{"formula": "Al1 Mo1 Ti2 (110) surface", "sg": "Fm-3m, #225", "case": "11.1 Å film", "xc": "GGA-PBEsol", "workfunction [eV]": 4.5}
{"formula": "hcp Al", "sg": "P63/mmc", "case": "neutral H interstitial, 48-atom cell, from the pure elements", "xc": "GGA-PBEsol", "E_f [eV]": 0.6}
{"formula": "S1 Se1 Te1 Zn3", "sg": "P3m1, #156", "xc": "r²SCAN", "a-axis lattice constant [Å]": 4.046, "unit-cell parameter c [Å]": 19.91}
{"formula": "AuAg3", "sg": "P63/mmc", "case": "(0001) surface, 4.8 Å film", "xc": "WC", "remark": "doubtful: it includes the strain energy of another functional's geometry", "surface energy [J/m2]": 1.2}
{"formula": "LaP3O9", "sg": "C2221", "case": "neutral O vacancy (site 4 of 5), 26-atom cell", "xc": "HSE", "calculated max. energy gap near E_F [eV]": 5.982, "calculated occupied-unoccupied gap [eV]": 5.982}
{"formula": "S6 Se1 Te1 Zn8", "sg": "Cm, #8", "xc": "GGA-PBEsol", "Zn–neighbour distance averaged over the 4 closest atoms [Å]": 2.377}
{"formula": "Cu1 Ta1", "sg": "R-3m, #166", "case": "neutral antisite copper on the tantalum sublattice (CuTa), 32-atom cell, Cu-rich", "xc": "SevenNet-l3i5 (machine-learned potential)", "E_f [eV]": 0.0}
{"formula": "Ag1 In1 Li2 (110) surface", "sg": "F-43m, #216", "case": "11.5 Å film", "xc": "r²SCAN", "workfunction [eV]": 3.9}
{"formula": "wolframite-type scandium niobate", "xc": "GGA-PBEsol", "volumetric mass density [g/cm3]": 4.844, "average distance from each atom to its closest neighbor [Å]": 1.940, "a-axis lattice constant [Å]": 4.812, "b-axis lattice constant [Å]": 5.667, "unit-cell parameter c [Å]": 5.076, "β (conventional cell) [°]": 91.15}
{"formula": "CoCrSi2", "sg": "P21", "xc": "GGA-PBEsol", "mean density of states in a window of roughly ±0.2 eV centred on E_F [states/eV per atom]": 0.788, "near-E_F spin polarization [%]": -12.47, "largest single-site spin moment (m_max) [μ_B]": 0.408}
{"formula": "lithium gallium oxide", "sg": "P4₁2₁2, #92", "xc": "r²SCAN", "average electron effective mass [m_0]": 0.41}
{"formula": "NiIn2", "sg": "I4/mcm", "case": "(101) surface, 10.5 Å film", "xc": "GGA-PBE", "surface energy [J/m2]": 0.7}
{"formula": "α-Mg3Bi2", "sg": "P-3m1", "xc": "revPBE+D3(BJ)", "V/N [Å^3/atom]": 27}
{"formula": "Be3 S1 Se2 Te1 Zn1", "sg": "Cm, #8", "xc": "GGA-PBEsol", "remark": "doubtful: it includes the strain energy of another functional's geometry", "E_form [eV atom⁻¹]": -0.7}
{"formula": "Fe1 Mn1 Ni2 (110) surface", "sg": "Pmmm, #47", "case": "8.3 Å film", "xc": "optB88-vdW", "workfunction [eV]": 4.5}
{"formula": "PbSi2C3", "sg": "P63mc", "case": "B substituting for C (next to 1 Si), 1 in 18", "xc": "WC", "remark": "doubtful", "net spin magnetisation per cell [μ_B]": 0.170, "largest single-site spin moment (m_max) [μ_B]": 0.041}
{"formula": "NbWS2Se2", "sg": "Cm", "xc": "optB88-vdW", "remark": "doubtful", "mean density of states in a window of roughly ±0.4 eV centred on E_F [states/eV per atom]": 0.443}
{"formula": "Hg1 Se3 Zn2 (100) surface", "sg": "Imm2, #44", "case": "8.2 Å film", "xc": "RPBE", "calculated smallest valence-to-conduction band gap at the same k-point [eV]": 1.421}
{"formula": "ordered In₀.₅Al₁.₅O₃", "sg": "R3, #146", "case": "lead atom occupying an indium lattice site (PbIn), 1 in 4", "xc": "GGA-PBEsol", "a-axis lattice constant [Å]": 4.993, "unit-cell parameter c [Å]": 13.34, "⟨d_NN⟩ (dopant site, 6-fold coordination) [Å]": 2.312, "lattice volume change on a per-atom basis [%]": 1.288}
{"formula": "B20 MnSi", "sg": "P213", "case": "(001) surface, 8.9 Å film", "xc": "GGA-PBE", "total magnetic moment per atom [μ_B/atom]": 0.8}
{"formula": "NiAs-type nickel bismuthide (10-10) surface", "case": "7.1 Å film", "xc": "GGA-PBE", "mean density of states in a window of roughly ±0.2 eV centred on E_F [states/eV per atom]": 0.928}
{"formula": "AgAl3", "sg": "C2/m", "case": "(010) surface, 4.4 Å film", "xc": "SevenNet-0 (machine-learned potential)", "surface energy [J/m2]": 0.8}
{"formula": "ordered CdS₀.₂₅Te₀.₇₅", "sg": "Pmm2, #25", "xc": "PET-OMat-S+D3(BJ) (machine-learned potential)", "shear modulus (VRH average) [GPa]": 13.15, "Young's modulus (Voigt–Reuss–Hill average) [GPa]": 35.79, "maximum zone-centre phonon frequency ω_max of the modelled cell [1/cm]": 253.3, "ν_H": 0.361, "longitudinal wave velocity of the polycrystalline aggregate [km s⁻¹]": 3.287, "transverse elastic wave velocity in the polycrystal [km s⁻¹]": 1.532}
{"formula": "Se3 Te1", "sg": "Im-3m, #229", "xc": "r²SCAN", "E_form [eV atom⁻¹]": 0.2}
{"formula": "wurtzite BeTe", "sg": "P63mc", "case": "Bi substituting for Te, 1 in 18", "xc": "GGA-PBEsol", "substitutional energy [eV]": 2.3}
{"formula": "Ge4 Si1 Sn1", "sg": "P3m1, #156", "xc": "GGA-PBE", "mean density of states in a window of roughly ±0.4 eV centred on E_F [states/eV per atom]": 0.063}
{"formula": "Ge1 Si1 W1 (001) surface", "sg": "Cmcm, #63", "case": "4.6 Å film", "xc": "r²SCAN", "mean density of states in a window of roughly ±0.2 eV centred on E_F [states/eV per atom]": 0.843}
{"formula": "Hg1 N2 Si1 (11-20) surface", "sg": "P3m1, #156", "case": "4.7 Å film", "xc": "GGA-PBE", "remark": "doubtful: the cells may differ in a second way, such as a distortion that only some of them made, so their differences needn't come from the stated change", "VBM depth below vacuum [eV]": 5.9}
{"formula": "Co3 Cu2 (001) surface", "sg": "Immm, #71", "case": "18.2 Å film", "xc": "LDA", "total magnetic moment per atom [μ_B/atom]": 0.9}
{"formula": "molybdenum (110) surface", "case": "4.4 Å film", "xc": "GGA-PBE", "workfunction [eV]": 3.9, "measured": "work function = 4.95 eV ((110) face)"}
{"formula": "Mo1 S4 Se2 W2", "sg": "Cm, #8", "case": "isolated sheet, 2 layers", "xc": "LDA", "calculated electronic band gap [eV]": 1.1}
{"formula": "Ge2 Se1 Sn1 Te2", "sg": "P3m1, #156", "xc": "GGA-PBE", "bulk modulus B_0 [GPa]": 33}